compound; space group; system; method; volume per atom [Å^3/atom]; measured
CaAg; Cmcm; +1% biaxial strain in the (001) plane; MACE-MPA-0 (machine-learned potential); 27.6; unstrained CaAg (Cmcm): volume 27.05 Å³/atom (diffraction)
ZrTi7Si8; Amm2; -; PET-OMAD-S (machine-learned potential); 14.8; -
wurtzite tin carbide; P6₃mc; -; DFT (PBEsol); 15.8; -
orthorhombic AgCoSi₂; Pmn2₁; -; DFT (PBEsol); 13.7; -
orthorhombic ordered MoS₀.₅Te₁.₅; Imm2; -0.5% biaxial strain in the (010) plane; r²SCAN+rVV10; 23.9; -
trigonal titanium dioxide (TiO₂); P3₁21; -; Buckingham (force field); 21.4; TiO2 (P42/mnm): volume 10.39 Å³/atom (diffraction)
orthorhombic barium chloride; -; -; DFT-LDA; 27.1; volume 29.24 Å³/atom (diffraction)
body-centered cubic potassium; -; -; AM05; 63.8; volume 72.23 Å³/atom (78 K, diffraction)
cubic AlCaHfO₆Sr; F4̄3m; -3% biaxial strain in the (001) plane; DFT (PBE); 11.9; -
trigonal ordered Ga₀.₅Al₀.₅P; P3m1; -1% uniaxial strain along [11-20]; PET-OMat-S+D3(BJ) (machine-learned potential); 20.1; -
orthorhombic Al₃Cu₂Ir; Fmm2; at 1.5 GPa; revPBE; 14.1; -
4H-Ge; P63/mmc; -; Tersoff (force field); 22.6; Ge (Fd-3m): volume 22.64 Å³/atom (298 K, diffraction)